We ran r2SCAN on Ti2Mn3Sb2 [R3m] and found that its volume is 17.6 Å³ per atom.
When V7W6 [R-3m] is calculated with r2SCAN, the volume is 14.5 Å³ per atom.
We ran r²SCAN+U on RaV2(P2O7)2 [P-1] and found that its volume is 13.9 Å³ per atom.
We ran r2SCAN on Y3Mn4Ge4 [Immm] and found that its volume is 18.9 Å³ per atom.
We ran r²SCAN+rVV10 on K2AgSbCl6 [P-1] and found that its volume is 27.8 Å³ per atom.
We ran r2SCAN on YMn6Ga2Sn4 [P6/mmm] and found that its volume is 18.6 Å³ per atom.
We ran r2SCAN on AgH3F4 [R-3c] and found that its volume is 10.0 Å³ per atom.
We ran r2SCAN on Sc4CBi2N [P-3m1] and found that its volume is 18.3 Å³ per atom.
When SrInSe2 [P4/mmm] is calculated with r²SCAN+rVV10, the volume is 27.9 Å³ per atom.
We ran r2SCAN on HoAgZrS4 [Imma] and found that its volume is 23.5 Å³ per atom.
When K3CePu2Se6 [C2/m] is calculated with r²SCAN+rVV10, the volume is 30.4 Å³ per atom.
We ran r2SCAN on K2GaNp3O12 [C2/m] and found that its volume is 17.1 Å³ per atom.
When SrCaSi2P4 [I-4] is calculated with r2SCAN, the volume is 22.3 Å³ per atom.
When TaWSi4 [C2/m] is calculated with r2SCAN, the volume is 13.9 Å³ per atom.
When BaMgIrSi [P4/nmm] is calculated with r2SCAN, the volume is 27.5 Å³ per atom.
When Sn3(PO4)2 [C2/c] is calculated with r2SCAN, the volume is 15.9 Å³ per atom. Experiment gives Sn3(PO4)2 (P21/c) a volume of 16.85 Å³/atom (diffraction).
When Sr2Ca6RhAg [Fm-3m] is calculated with r2SCAN, the volume is 39.0 Å³ per atom.
We ran r2SCAN on Ba2SrNb5O15 [P4/mbm] and found that its volume is 13.7 Å³ per atom.
We ran r2SCAN on CuAu6Zn [P4/mmm] and found that its volume is 16.4 Å³ per atom.
We ran r²SCAN+U on MgCo5(P2O7)4 [P-1] and found that its volume is 12.8 Å³ per atom.
When AcAgS2 [P-421m] is calculated with r²SCAN+rVV10, the volume is 26.7 Å³ per atom.
When CsCr(PO4)2 [P-3] is calculated with r²SCAN+U, the volume is 15.2 Å³ per atom.
When VTeSe4 [C2/m] is calculated with r²SCAN+rVV10, the volume is 24.7 Å³ per atom.
We ran r²SCAN+U on CrTiF6 [C2/m] and found that its volume is 13.2 Å³ per atom.